Computed values

tetragonal Sr₄SbPBr₂ [I4̄m2], 2 GPa; mBEEF; calculated E_g^dir 1.710 eV
Zr4Si4Se3S [I4mm]; SCAN+rVV10; mixing enthalpy with respect to P4/nmm ZrSiS and P4/nmm ZrSiSe 7.807 meV/atom
rhombohedral Al₇P₃AsSb₃ [R3m]; r2SCAN; enthalpy of formation -0.45 eV atom⁻¹
monoclinic CuAg₂C₃N₃S₃ [Cm], biaxial ε_∥ = +1.2%, (001) plane; r2SCAN (remark: without LO-TO splitting); highest Γ-point phonon frequency 2203 cm^-1
orthorhombic TiCu₄Al [Cmmm]; MACE-MPA-0 (machine-learned potential); mean atomic volume 13.0 Å^3/atom
rutile-type iridium oxide, +2% [100] uniaxial strain; OFR2; calculated electronic band gap 0.00 eV; vs experimental value: unstrained IrO2 (rutile, P42/mnm): band gap 0 eV (metallic, no gap)
monoclinic TlNaCdO₂ [C2/m]; HSE06; enthalpy of formation -0.88 eV atom⁻¹
orthorhombic GeSi₅C₆ [Pmm2]; PET-OMAD-S (machine-learned potential); enthalpy of formation -0.16 eV atom⁻¹
Ag3TiF7 [R3m], -1% uniaxial strain along [11-20]; PET-MAD-S 1.6 (machine-learned potential); mean atomic volume 13.1 Å^3/atom
rock-salt barium telluride [Fm3̄m]; PET-OMAD-S (machine-learned potential); mean atomic volume 41.9 Å^3/atom; vs experimental value: volume 42.62 Å³/atom (diffraction)
cubic TiMnRhGe [F4̄3m], +1.6% (001) biaxial strain, out-of-plane dimension fixed; LAK; E_strained − E_unstrained 9.874 meV/atom; mean biaxial stress (tension positive) 7.300 GPa
ScNi5 [F-43m], +1.6% biaxial strain in the (111) plane; PBEsol (remark: without LO-TO splitting); highest Γ-point phonon frequency 399 cm^-1